{"formula": "ScLuO3", "sg": "P3m1", "case": "+2.4% biaxial strain in the (0001) plane, other dimensions held", "xc": "DFT-PBEsol", "εs": 27}
{"formula": "titania", "sg": "No. 154", "case": "(11-20) in-plane biaxial strain of -1.2%", "xc": "DFT-PBEsol", "εs": 8, "measured": "unstrained TiO2 (rutile, P42/mnm): static permittivity = 96 (293 K, at 3 GHz)"}
{"formula": "GeSiO4", "sg": "Cmmm", "case": "+1.2% uniaxial strain along [100]", "xc": "DFT-PBEsol", "εs": 13}
{"formula": "ordered AlSe0.5S0.5", "sg": "No. 164", "xc": "PBE+D3(BJ)", "εs": 8}
{"formula": "Ba2TiSnO6", "sg": "No. 225", "case": "lattice fixed to that of Ba2ZrSnO6", "xc": "DFT-PBE", "εs": 115}
{"formula": "Li2O", "sg": "Fm-3m", "case": "+2.4% biaxial strain in the (001) plane", "xc": "DFT-PBE", "εs": 8, "measured": "unstrained Li2O (Fm-3m): static permittivity = 8.8 (polycrystal, 298 K)"}
{"formula": "wurtzite silicon carbide", "case": "under uniaxial strain of -3% in the [1-100] direction, other dimensions fixed", "xc": "DFT-PBE", "εs": 10, "measured": "unstrained SiC (3C and 6H): static permittivity = 9.7"}
{"formula": "magnesia", "sg": "No. 136", "xc": "DFT (LDA)", "εs": 5, "measured": "MgO (phase not stated): static permittivity = 10 (single crystal, 77 K)"}
{"formula": "Hf3SnO8", "sg": "P-43m", "xc": "DFT-PBE", "εs": 36, "measured": "Hf3SnO8 (alloy, Pbcn): static permittivity = 13 (dielectric measurement)"}
{"formula": "ordered BeCdSe1.5Te0.5", "sg": "No. 25", "xc": "DFT-PBE", "remark": "doubtful", "εs": 11}
{"formula": "cubic mercury(II) fluoride", "case": "at a pressure of 10 GPa", "xc": "DFT-PBEsol", "remark": "doubtful", "εs": 8}
{"formula": "2H-zinc sulphide", "case": "under uniaxial strain of +3% in the [1-100] direction", "xc": "DFT-PBE", "εs": 9, "measured": "unstrained ZnS (F-43m): static permittivity = 8.9 (300 K, oscillator fit to infrared reflectivity)"}
{"formula": "barium triselenide", "sg": "No. 113", "case": "under uniaxial strain of +3% in the [100] direction", "xc": "DFT-PBEsol", "remark": "doubtful", "εs": 17}
{"formula": "β-silicon nitride", "case": "(0001) in-plane biaxial strain of +2.4%", "xc": "DFT-PBEsol", "εs": 8, "measured": "unstrained Si3N4 (P63/m): static permittivity = 7.9 (ceramic, hot-pressed, at 10 GHz)"}
{"formula": "ordered Ta0.5Nb0.5VO5", "sg": "No. 6", "xc": "DFT-PBEsol", "εs": 47}
{"formula": "B4N3P", "sg": "No. 8", "case": "(001) plane strained biaxially by +1.5%, remaining dimensions unchanged", "xc": "DFT-PBEsol", "εs": 9}
{"formula": "2H-YCuO2", "sg": "P63/mmc", "case": "at 12 GPa", "xc": "DFT-PBE", "εs": 10}
{"formula": "cubic Cs3AlF6", "sg": "Fm-3m", "case": "+1% uniaxial strain along [110], other dimensions held", "xc": "DFT-PBEsol", "εs": 13}
{"formula": "Mg2CdZnO4", "sg": "Pm", "xc": "DFT-PBEsol", "remark": "doubtful", "εs": 8}
{"formula": "polar orthorhombic zirconium dioxide", "xc": "DFT (LDA)", "εs": 24, "measured": "ZrO2 (phase not stated): static permittivity = 25 (approximate value)"}
{"formula": "ZrPtGe", "sg": "No. 216", "xc": "DFT-PBE", "εs": 21}
{"formula": "InAlPAs", "sg": "Pmm2", "case": "+3% shear strain between [100] and [001]", "xc": "DFT-PBEsol", "remark": "doubtful", "εs": 13}
{"formula": "Mg2SSe", "sg": "P-4m2", "xc": "DFT-PBEsol", "εs": 7}
{"formula": "ordered Cd0.25Zn0.75S0.5Se0.5", "sg": "No. 156", "case": "at a pressure of 6 GPa", "xc": "DFT-PBE", "remark": "doubtful", "εs": 10}
{"formula": "cesium peroxide", "sg": "No. 71", "case": "(100) in-plane biaxial strain of -1%", "xc": "DFT-PBEsol", "εs": 8}
{"formula": "InBN2", "sg": "No. 160", "xc": "DFT-PBEsol", "remark": "doubtful", "εs": 32}
{"formula": "SnSiO4", "sg": "Cc", "xc": "DFT-PBE", "εs": 5}
{"formula": "SrPbTi2O6", "sg": "No. 25", "case": "(100) in-plane biaxial strain of +0.8%", "xc": "DFT-PBEsol", "εs": 180, "measured": "unstrained SrPbTi2O6 (alloy, P4mm): static permittivity = 813 (298 K, dielectric measurement at 100 Hz)"}
{"formula": "ScGaGeSiO7", "sg": "No. 1", "case": "(001) in-plane biaxial strain of -2%", "xc": "DFT-r2SCAN", "εs": 11}
{"formula": "gallium(II) sulfide", "sg": "No. 160", "xc": "PBE+D3(BJ)", "εs": 9, "measured": "GaS (P63/mmc): static permittivity = 8.63 (average over crystal directions)"}
{"formula": "HfZrO4", "sg": "I-4m2", "case": "+1.5% shear strain between [110] and [001]", "xc": "DFT-PBEsol", "εs": 15, "measured": "Hf0.5Zr0.5O2 (alloy, mixed orthorhombic/tetragonal): static permittivity = 61 (298 K, 10 nm ALD film, oxygen-deficient (0.1 s ozone dose), 1 kHz, zero bias, small-signal capacitance)"}
{"formula": "ordered In0.5Al0.5N", "sg": "No. 156", "case": "under uniaxial strain of -4.5% in the [0001] direction", "xc": "DFT-PBEsol", "remark": "doubtful", "εs": 11}